First-principles data

one-dimensional long-period superstructure PdCu3 (space group P4/mmm)
functional: PET-MAD-S 1.6 (machine-learned potential)
energy of formation: -0.1 eV per atom

RuRhAl2 (space group P4/mmm)
functional: PW91
remark: doubtful: it includes the strain energy of another functional's geometry
energy of formation: -0.9 eV per atom

CdMnTe2 (space group P-3m1)
functional: LDA
energy of formation: -0.1 eV per atom

Sr2Ta2Ir4Ga (space group C2/m)
functional: optB88-vdW
energy of formation: -0.5 eV per atom

Sc2O2Se (space group I4/mmm)
functional: AM05
energy of formation: -3.0 eV per atom

HfCoNiSi2 (space group I-4m2)
functional: GGA-PBEsol
energy of formation: -0.8 eV per atom

Mn3NiN (space group P-4m2)
functional: SevenNet-l3i5 (machine-learned potential)
remark: doubtful
energy of formation: -0.2 eV per atom

GeSb2S4 (space group I-4m2)
functional: GGA-PBEsol
energy of formation: -0.2 eV per atom

Y3Sc2InN6 (space group Cm)
functional: PET-MAD-S 1.6 (machine-learned potential)
energy of formation: -1.7 eV per atom

LaSc2LuO6 (space group R32)
functional: GGA-PBEsol
remark: doubtful: it includes the strain energy of another functional's geometry
energy of formation: -3.5 eV per atom

WCoIr (space group Imma)
functional: AM05
remark: doubtful: it includes the strain energy of another functional's geometry
energy of formation: 0.0 eV per atom

Ti3NiPd2Ge3 (space group Amm2)
functional: AM05
remark: doubtful: it includes the strain energy of another functional's geometry
energy of formation: -0.7 eV per atom

TaNbRu2 (space group P4/mmm)
functional: MACE-MPA-0 (machine-learned potential)
energy of formation: -0.3 eV per atom

Ti2Co2Cd (space group P4/mbm)
functional: GGA-PBE
energy of formation: -0.2 eV per atom

In4GaAlN6 (space group P3m1)
functional: PET-OMAD-S (machine-learned potential)
energy of formation: -0.3 eV per atom

YIn2N3 (space group P-3m1)
functional: PET-MAD-S 1.6 (machine-learned potential)
energy of formation: -0.6 eV per atom

Zr2SeTe3 (space group P3m1)
functional: PET-OMAD-S (machine-learned potential)
remark: doubtful: it includes the strain energy of another functional's geometry
energy of formation: -0.9 eV per atom

ZrGeSi2Se8 (space group I-4)
functional: GGA-PBEsol
energy of formation: -0.4 eV per atom

GeSnO2 (space group P4/nmm)
functional: SevenNet-0 (machine-learned potential)
remark: doubtful: it includes the strain energy of another functional's geometry
energy of formation: -1.2 eV per atom

Zr3Si3N8 (space group R3)
functional: LDA
remark: doubtful: it includes the strain energy of another functional's geometry
energy of formation: -1.5 eV per atom

WRe3O12 (space group Pmm2)
functional: vdW-DF-cx
remark: doubtful: it includes the strain energy of another functional's geometry
energy of formation: -1.8 eV per atom

InGa6As7 (space group R3m)
functional: GGA-PBE
remark: doubtful: it includes the strain energy of another functional's geometry
energy of formation: -0.3 eV per atom

2H-WSSe
functional: r²SCAN
remark: doubtful: it includes the strain energy of another functional's geometry
energy of formation: -0.7 eV per atom

YSc4N5 (space group I4/m)
functional: PET-OMAD-S (machine-learned potential)
energy of formation: -2.0 eV per atom

KSbS2 (space group R-3m)
functional: LDA
energy of formation: -0.8 eV per atom

BaMg2Sb2 (space group P-3m1)
functional: PET-OMat-S+D3(BJ) (machine-learned potential)
energy of formation: -0.7 eV per atom

HfZrO4 (space group P-4m2)
functional: GGA-PBE
remark: doubtful: it includes the strain energy of another functional's geometry
energy of formation: -3.5 eV per atom

GePbCSn (space group R3m)
functional: SevenNet-0 (machine-learned potential)
remark: doubtful: it includes the strain energy of another functional's geometry
energy of formation: 0.8 eV per atom

Cs2Zn3N2Se (space group P6/mmm)
functional: MACE-MPA-0 (machine-learned potential)
energy of formation: -0.1 eV per atom

AuCuSn2 (space group Imm2)
functional: r²SCAN
remark: doubtful: it includes the strain energy of another functional's geometry
energy of formation: 0.0 eV per atom

wurtzite InN (space group P63mc)
functional: PET-OMat-S+D3(BJ) (machine-learned potential)
energy of formation: -0.1 eV per atom
observed: formation enthalpy = -17 kJ/mol (298 K, Barin thermochemical tables)

PbAl2SnO6 (space group R32)
functional: MACE-MPA-0 (machine-learned potential)
energy of formation: -2.1 eV per atom